{"formula": "Al6P2As3Sb", "sg": "No. 8", "xc": "DFT-PBEsol", "atomic volume [Å3/atom]": 22.9}
{"formula": "TlAl2P3", "sg": "No. 119", "xc": "DFT-PBE", "lowest zone-centre optic mode frequency (negative when imaginary) [cm^-1]": 63.68}
{"formula": "IrCoNiSi6", "sg": "No. 107", "case": "12 GPa", "xc": "DFT (LDA)", "N(E) within ~0.2 eV of E_F [states/eV per atom]": 0.261}
{"formula": "Sr2PbO4", "sg": "Pbam", "case": "-1.5% uniaxial strain along [100]", "xc": "DFT-PBEsol", "cell length a [Å]": 6.058, "b lattice parameter [Å]": 10.17, "cell parameter along the c axis [Å]": 3.513, "ρ_calc [g/cm³]": 6.853, "average nearest-neighbor distance ⟨d_NN⟩ [Å]": 2.275, "smallest first-neighbour distance of lead [Å]": 2.129, "measured": "Sr2PbO4 (orthorhombic Pbam): a = 6.159, b = 10.078, c = 3.502 Å (single crystal, single-crystal X-ray diffraction, on the paper's own axes)"}
{"formula": "TiV4Si3", "sg": "No. 140", "xc": "rev-vdW-DF2", "atomic volume [Å3/atom]": 13.3}
{"formula": "TiAs", "sg": "No. 225", "case": "ε_biax = -3% in the (001) plane", "xc": "PET-OMat-S (machine-learned potential)", "remark": "without LO-TO splitting", "ω_max(Γ) [cm^-1]": 309}
{"formula": "Zr2V3N5", "sg": "No. 166", "case": "at the lattice parameters of Zr2Nb3N5", "xc": "DFT-PBE", "remark": "doubtful", "average nearest-neighbor distance ⟨d_NN⟩ [Å]": 2.229, "mean V-site bond distance (CN = 6) [Å]": 2.200}
{"formula": "TiNbGe2", "sg": "No. 65", "case": "ε_biax = -1.5% in the (001) plane", "xc": "DFT-PBE", "atomic volume [Å3/atom]": 16.4}
{"formula": "Pb2GeSe3", "sg": "No. 164", "xc": "DFT-PBEsol", "E_form [eV atom⁻¹]": -0.42}
{"formula": "Ga5AlP3As3", "sg": "Pmm2", "case": "+2% uniaxial strain along [001], other dimensions held", "xc": "DFT-PBEsol", "average nearest-neighbor distance ⟨d_NN⟩ [Å]": 2.414, "smallest first-neighbour distance of gallium [Å]": 2.388, "maximum first-shell bond length around gallium [Å]": 2.452}
{"formula": "InGa2AlO6", "sg": "No. 146", "case": "ε_biax = +2.4% in the (0001) plane", "xc": "DFT-PBE", "effective mass of electrons [mₑ]": 0.22}
{"formula": "2H-WTe2", "sg": "No. 194", "case": "[1-100] axis strained uniaxially by +1.5%", "xc": "rev-vdW-DF2", "lowest zone-centre optic mode frequency (negative when imaginary) [cm^-1]": 18.61}
{"formula": "Rb2SeBr6", "sg": "No. 225", "case": "at the lattice parameters of K2SeBr6", "xc": "DFT-r2SCAN", "ν_H": 0.283, "aggregate compressional wave velocity V_P [km/s]": 2.677, "speed of sound (shear waves, polycrystal) [km/s]": 1.474, "Debye temperature from elastic wave velocities [K]": 153.8}
{"formula": "Ge3Si7", "sg": "Cm", "case": "-2.4% uniaxial strain along [010], other dimensions held", "xc": "DFT-PBE", "remark": "doubtful: the gap is so narrow that the bands may be inverted", "effective mass of electrons [mₑ]": 0.25}
{"formula": "In2Ga3AlP6", "sg": "No. 8", "xc": "PET-MAD-S 1.6 (machine-learned potential)", "compression modulus [GPa]": 74}
{"formula": "MgCuO2", "sg": "No. 67", "xc": "MACE-MPA-0 (machine-learned potential)", "E_form [eV atom⁻¹]": -1.74}
{"formula": "YGaAlN3", "sg": "No. 8", "case": "[100] axis strained uniaxially by +1.5%", "xc": "HSE06@PBE", "theoretical VBM–CBM gap [eV]": 3.75}
{"formula": "Al4B4N4As3P", "sg": "No. 187", "case": "+4.5% equibiaxial strain in (0001), other strain components zero", "xc": "r²SCAN+D3(BJ)-ATM", "theoretical VBM–CBM gap [eV]": 0.44}
{"formula": "Sr2ZrRuO6", "sg": "No. 123", "xc": "SevenNet-l3i5 (machine-learned potential)", "elastic constant C44 [GPa]": 60.46}
{"formula": "WSn2", "sg": "P6222", "xc": "DFT-PBE", "cell length a [Å]": 5.247, "cell parameter along the c axis [Å]": 7.524, "ρ_calc [g/cm³]": 11.70, "average nearest-neighbor distance ⟨d_NN⟩ [Å]": 2.924}
{"formula": "Hf3WGe3Si5", "sg": "P2", "xc": "DFT-PBE", "E_form [eV atom⁻¹]": -0.35}
{"formula": "BiAsPI", "sg": "No. 156", "xc": "DFT-PBEsol", "atomic volume [Å3/atom]": 26.2}
{"formula": "AgAl", "sg": "No. 166", "case": "+2.4% equibiaxial strain in (0001), other strain components zero", "xc": "DFT-PBEsol", "N(E) within ~0.2 eV of E_F [states/eV per atom]": 0.351, "average band velocity magnitude at E_F [10⁵ m/s]": 10.18, "strain energy E_s [meV atom⁻¹]": 11.57, "half-trace of the in-plane stress tensor (compression negative) [GPa]": 4.654}
{"formula": "MgZnAl4O8", "sg": "No. 216", "case": "ε_biax = +0.75% in the (001) plane", "xc": "DFT-PBE", "ρ_calc [g/cm³]": 3.937, "average nearest-neighbor distance ⟨d_NN⟩ [Å]": 1.935, "smallest first-neighbour distance of oxygen [Å]": 1.926, "maximum first-shell bond length around oxygen [Å]": 1.978, "strain perpendicular to the (001) plane [%]": -0.819}
{"formula": "B3 AlSb", "case": "ε_biax = +0.8% in the (001) plane", "xc": "PBEsol+D3(BJ)-ATM", "theoretical VBM–CBM gap [eV]": 0.99, "measured": "unstrained AlSb (zincblende, F-43m): band gap = 1.6 eV (0 K)"}
{"formula": "ScSbSeTe2", "case": "2D form", "xc": "DFT-r2SCAN", "lowest zone-centre optic mode frequency (negative when imaginary) [cm^-1]": 49.77}
{"formula": "Mg2SnSiO6", "sg": "No. 146", "xc": "LDA (VWN)", "theoretical E_g (direct) [eV]": 3.370}
{"formula": "CdHgSeTe", "sg": "No. 156", "case": "[0001] axis strained uniaxially by -1%", "xc": "PBE+D3(BJ)", "atomic volume [Å3/atom]": 32.1}
{"formula": "Sc3In2N5", "sg": "I4/mmm", "xc": "DFT-PBEsol", "cell length a [Å]": 3.209, "cell parameter along the c axis [Å]": 22.90, "ρ_calc [g/cm³]": 6.120, "average nearest-neighbor distance ⟨d_NN⟩ [Å]": 2.238}
{"formula": "NbVZn6", "sg": "No. 123", "case": "+3% equibiaxial strain in (001), other strain components zero", "xc": "SevenNet-0 (machine-learned potential)", "strain energy E_s [meV atom⁻¹]": 19.52, "half-trace of the in-plane stress tensor (compression negative) [GPa]": 6.528}
{"formula": "beta-SnTe", "xc": "DFT-PBEsol", "ρ_calc [g/cm³]": 6.611, "average nearest-neighbor distance ⟨d_NN⟩ [Å]": 3.139, "cell length a [Å]": 6.278, "mean Sn-site bond distance (CN = 6) [Å]": 3.139, "measured": "density = 6.445 g/cm³ (single crystal, 300 K), a = 6.28 Å (cubic)"}
{"formula": "CdCo2O3", "sg": "No. 156", "case": "16 GPa", "xc": "CHGNet 0.3.0 (machine-learned potential)", "atomic volume [Å3/atom]": 12.1}